- Al2BP3 (space group I-4m2), +4.5% shear strain between [001] and [110]: HSE06 hybrid DFT calculated smallest direct gap 1.846 eV
- CuInTe2 (space group I-42d), -3% uniaxial strain along [100], other dimensions held: r2SCAN+SOC calculated smallest direct gap 0.303 eV [observed: unstrained CuInTe2 (I-42d): band gap 0.95 eV]